DFT results

Compound, Space group, Case, Method, Remark, Result, measured
PtTe, "R-3m, rhombohedral", +2.25% shear deformation between [11-20] and [1-100], TASK, -, computed VBM–CBM gap 0.0 eV, "unstrained PtTe (R-3m): band gap = 0 eV (a metal, no gap)"
lithium thioantimonate(III), "R-3, rhombohedral", under biaxial strain of -2% in the (0001) plane, DFT-PBEsol, -, volume 19 Å³/atom, -
aluminium(I) oxide, "I4_1/amd, tetragonal", at the lattice parameters of Sc2O, hybrid DFT (HSE06), -, density of states N(E) averaged over approximately EF ± 0.2 eV 0.236 states/eV per atom, -
SbAsSe, "P4/nmm, tetragonal", -, hybrid DFT (HSE06), -, computed VBM–CBM gap 0.0 eV, -
ordered ZnSe0.2Te0.8, "Cm, monoclinic", +3% uniaxial deformation along [001], DFT (r2SCAN), -, d_max from Te to its first coordination shell 2.695 Å; average transverse strain -0.626 %, -
CuGePSe, "R3m, rhombohedral", "(10-10)-plane biaxial strain: +1.5%, cell clamped out of plane", SevenNet-l3i5 (machine-learned potential), -, total energy per atom referenced to zero strain 4.360 meV atom⁻¹; direction-averaged in-plane stress σip (positive for tension) 2.148 GPa, -
Al3Ga3InAs7, "R3m, rhombohedral", under biaxial strain of -2.25% in the (0001) plane, GFN1-xTB (tight binding), -, total energy per atom referenced to zero strain 8.911 meV atom⁻¹; direction-averaged in-plane stress σip (positive for tension) -2.859 GPa, -
Ba2IrCuIn4, Amm2, -, PET-MAD-S 1.6 (machine-learned potential), without LO-TO splitting, top zone-centre optical mode 155 cm⁻¹, -
GaSc3, "Pm-3m, cubic", -, MACE-MPA-0 (machine-learned potential), -, incompressibility 66 GPa, -
ErLi2Au3, P4/mmm, on the lattice of LaLi2Au3, MS-B86bl, doubtful: the cell isn't fully relaxed, density of states N(E) averaged over approximately EF ± 0.2 eV 1.025 states/eV per atom; spin polarization near EF -69.23 %; largest on-site spin moment 2.486 μ_B, -
C14H14Cl2N2OZn, "P-1, triclinic", under 1 GPa pressure, r2SCAN+D3(BJ), doubtful, effective mass of electrons 6.13 m_0, -
TaTl2KSe4, "I-42m, tetragonal", -, DFT (r2SCAN), -, effective mass of electrons 1.11 m_0, -
Cu5NiRh4, "P3m1, trigonal", under biaxial strain of +1% in the (0001) plane, DFT (r2SCAN), -, density of states N(E) averaged over approximately EF ± 0.2 eV 0.860 states/eV per atom; spin polarization near EF -17.03 %; largest on-site spin moment 0.836 μ_B; total energy per atom referenced to zero strain 3.230 meV atom⁻¹; direction-averaged in-plane stress σip (positive for tension) 3.850 GPa, -
TaNb6, I4/mmm, +1.6% biaxial strain in the (001) plane, SG4, -, density of states N(E) averaged over approximately EF ± 0.2 eV 1.571 states/eV per atom, -
C12H18Cd2Cl4N6S2, P-1, -, HSE06+D3, -, cell length a 7.796 Å; lattice constant b 8.645 Å; c 8.730 Å; mass density 2.097 g/cm^3; ⟨dNN⟩ 1.341 Å, "a = 7.744, b = 8.687, c = 8.756 Å (single crystal, 150 K, single-crystal X-ray diffraction, on the paper's own axes)"
Mn4SiC2As, P-6m2, -, DFT-PBEsol, not the ground state, incompressibility 193 GPa, -